Computed values

With PBE0, we obtain for HfSnO4 (P2/c) a magnetic moment of 0.00 μB per atom.

Calculations on orthorhombic SrNb2O4 (Pbcm) with r2SCANh yield a high-frequency relative permittivity of 7.62, a lowest Γ-point optical vibrational wavenumber of 44 cm⁻¹ and a highest zone-centre vibrational frequency including the LO shift of 718 cm⁻¹.

Calculations on rhombohedral InGeTe3 (R-3) with r²SCAN yield a low-frequency dielectric constant of 16.8.

Calculations on rhombohedral SnSe2 (R-3m) with TASK yield a calculated band gap Eg of 1.06 eV. In the lab, SnSe2 (P-3m1) shows a band gap of 1.31 eV (indirect absorption edge at 5-300 K).

Calculations on tetragonal ZnGa2S4 (P-42m) with r²SCAN yield a κL along a at 300 K (BTE, r2SCAN) of 16.70 W/mK, a BTE-calculated b-direction phonon thermal conductivity κph at 300 K in r2SCAN of 16.70 W/mK, a lattice thermal conductivity along [001] at 300 K obtained by solving the BTE with r2SCAN force constants of 14.10 W/mK, a κ-weighted median phonon MFP (r2SCAN, BTE, 300 K) of 131.0 nm, an isotropic average of the lattice thermal conductivity tensor at 300 K without isotopic disorder (phonon Boltzmann equation, r2SCAN meta-GGA) of 16.53 W/mK and a four-phonon scattering rate of heat-carrying phonons normalized to their total rate at 300 K (Boltzmann equation, r2SCAN functional) of 7.0 %.

With r²SCAN, we obtain for orthorhombic ZnZr6N4 (Cmcm) a compression modulus of 194 GPa.

With HSEsol, we obtain for CuAu-ordered GaAlAs2 (P-4m2) a calculated band gap Eg of 1.83 eV.

Calculations on tetragonal MgZnSn2Sb4 (I-4) with TASK yield a calculated difference between the minimum direct gap and the fundamental gap with the TASK functional of 0.00 eV.

With r²SCAN, we obtain for cubic YPtBi (F-43m) a calculated band gap Eg of 0.00 eV.

With AMSET, without screening, in r2SCAN with spin-orbit coupling, we obtain for tetragonal CuBS2 (I-42d) (temperature: 600, carriers: electrons, doping: 19) an electron mobility at 600 K (AMSET) of 133 cm²/Vs, an AMSET-predicted Seebeck coefficient α at 600 K for 10¹⁹ cm⁻³ electron doping of -313 μV K⁻¹ and a maximum n-type power factor at 600 K (AMSET) of 34.0 μW/(cm K²).

With r²SCAN, we obtain for rhombohedral Pt3Te2 (R32) an rms Fermi velocity of 5.85 10⁵ m/s, a plasma energy along the a direction of 3.71 eV, a Drude plasma frequency for E ∥ b of 3.71 eV and a c-axis plasma frequency of 3.75 eV.

Calculations on orthorhombic Cs2AgZn(SCN)5 (Pmn21) with r2SCAN+rVV10 yield an E_f of -0.22 eV atom⁻¹.

Calculations on hexagonal HfNiGa (P-62m) with r²SCAN yield an atomic volume of 15.2 Å^3/atom.

With harmonic phonons in HSE06 (as a correction to r2SCAN's), we obtain for hexagonal BaGeO3 (P63/mmc) (element: Ba) a lowest HSE06 optical phonon frequency at Γ (negative if imaginary) of -43 cm⁻¹, a highest Γ-point phonon frequency without LO-TO splitting (HSE06) of 693 cm⁻¹, a phonon ω_min over cell-doubling q (HSE06, < 0 if imaginary) of -45 cm⁻¹, a wavenumber of the largest imaginary mode at the HSE06 level (written as negative, 0 if absent) of -45 cm⁻¹ and an upper limit of the phonon spectrum calculated with HSE06 of 693 cm⁻¹.

Calculations on tetragonal Mg2Cd3Se5 (I-4m2) with r2SCAN+rVV10 yield a compression modulus of 53 GPa.

With Boltzmann equation in r2SCAN, with Na's mass set to 87.6, we obtain for perovskite NaSbO3 (Pnma) (temperature: 300, mass of: Na, mass: 87.6) a directionally averaged κL at 300 K from the r2SCAN phonon BTE with one element's mass altered of 6.93 W/mK, a largest principal value of the r2SCAN BTE lattice thermal conductivity tensor at 300 K with the mass of one element artificially altered of 7.43 W/mK, a smallest principal component of the lattice thermal conductivity tensor at 300 K from the Boltzmann transport equation with r²SCAN and a modified mass for one element of 6.55 W/mK, a ratio of maximum to minimum directional lattice thermal conductivity at 300 K from the Boltzmann transport equation with r2SCAN and an altered atomic mass for one element of 1.13, a mean phonon thermal conductivity of the isotopically pure crystal at 300 K from the Boltzmann transport equation in r2SCAN, with the mass of one element altered of 6.95 W/mK and a mean phonon Γ/ω at 300 K (r2SCAN BTE, atomic mass of one species altered) of 2.09 %.